Computed values

rVV10 run on MoSnS4 [#10] (remark: without LO-TO splitting) finished: highest zone-center phonon = 328 cm-1
PET-OMAD-S (machine-learned potential) run on Ti2SiGe [#10], (001) biaxial strain, ε = -1.5% (remark: without LO-TO splitting) finished: highest zone-center phonon = 374 cm-1
AM05 run on CuPt-ordered InGaP2 (remark: without LO-TO splitting) finished: highest zone-center phonon = 351 cm-1 [experiment: InGaP2 (alloy, F-43m): highest zone-centre phonon 372 cm⁻¹ (infrared transmission)]
r2SCAN run on ScAlN2 [#156] (remark: without LO-TO splitting) finished: highest zone-center phonon = 685 cm-1
optB88-vdW run on NbWTe4 [P-6m2] (remark: without LO-TO splitting) finished: highest zone-center phonon = 245 cm-1
LDA run on AlB2-type hafnium diboride [#191] (remark: without LO-TO splitting) finished: highest zone-center phonon = 849 cm-1
PET-OMat-S+D3(BJ) (machine-learned potential) run on YAl2InN4 [Pmm2] (remark: without LO-TO splitting) finished: highest zone-center phonon = 679 cm-1
PBE+D3(BJ) run on Li2AuBi [#216] (remark: without LO-TO splitting) finished: highest zone-center phonon = 293 cm-1
PET-MAD-S 1.6 (machine-learned potential) run on HfGe5N8 [I-4] (remark: without LO-TO splitting) finished: highest zone-center phonon = 878 cm-1
PBE run on ZrTiSe4, freestanding sheet, in-plane strain: +1.6%, biaxial (remark: without LO-TO splitting) finished: highest zone-center phonon = 264 cm-1
LDA run on zincblende mercury selenide [#216] (remark: without LO-TO splitting) finished: highest zone-center phonon = 134 cm-1 [experiment: highest zone-centre phonon 132 cm⁻¹ (far-infrared reflectivity)]
PBEsol run on Na5Cl4Br [#166], (0001) biaxial strain, ε = -0.75% (remark: without LO-TO splitting) finished: highest zone-center phonon = 246 cm-1
BLYP run on NbFeP [F-43m] (remark: without LO-TO splitting) finished: highest zone-center phonon = 284 cm-1
PBE run on 1T-platinum ditelluride (remark: without LO-TO splitting) finished: highest zone-center phonon = 162 cm-1
PBEsol run on PbSnSSe [#160] (remark: without LO-TO splitting) finished: highest zone-center phonon = 185 cm-1
MACE-MPA-0 (machine-learned potential) run on Na3LiZn2S4 [#44] (remark: without LO-TO splitting) finished: highest zone-center phonon = 467 cm-1